{"compound": "Ta2NiS5", "space_group": "Cmcm, orthorhombic", "method": "HSEsol", "calculated energy gap [eV]": 0.4, "experimental value": "band gap 0.27 eV (orthorhombic layered Cmcm, single crystal, infrared spectroscopy)"}